formula; symmetry; system; functional; remark; calculated E_g [eV]; experiment
TiCo5; Cmmm; at the lattice parameters of TiIr5; DFT-r2SCAN; doubtful; 0.00; -
spinel CdAl2O4; -; -; DFT-HSE06; -; 4.51; -
CoCuAg8; Cmmm; -; HSEsol; not the ground state; 0.00; -
Lu2AlSi2; Immm; -; AM05; -; 0.00; -
Al4SnSiSe2; I-4; -; r²SCAN-L; -; 1.15; -
CuZnAs; P63mc; +0.8% biaxial strain in the (11-20) plane; DFT-PBEsol; -; 0.00; -
1T-TaSe2; -; +1% [1-100] uniaxial strain; DFT (LDA); -; 0.00; unstrained TaSe2 (P63/mmc): band gap = 0 eV (a metal, no gap)
FrNa2AsO4; I-42m; -; DFT-HSE06; -; 4.75; -
Sr2Zn2Sb2O; P63/mmc; -; HSE12s; -; 1.10; -
BaPbCdO2Br2; Cm; -; DFT-HSE06; -; 3.83; -
K2PdS2; Immm; -; DFT-r2SCAN; -; 1.29; -
TaPd; P4/nmm; (001) in-plane biaxial strain of -1.5%; DFT-HSE06; -; 0.00; -
Rh3Zn5; Cmmm; -; DFT-r2SCAN; -; 0.00; -
CdHg3SeTe3; Amm2; -; HSE03; -; 0.00; -
FeSi-type RuGe; -; -; WC; doubtful: the gap is so narrow that the bands may be crossed or inverted; 0.13; band gap = 0.15 eV (B20 cubic, ceramic, electrical resistivity)
P; Amm2; +1% biaxial strain in the (001) plane; revPBE0; -; 2.32; unstrained P (black phosphorus (orthorhombic), Cmce): band gap = 0.33 eV (4.4 K, scanning tunneling spectroscopy)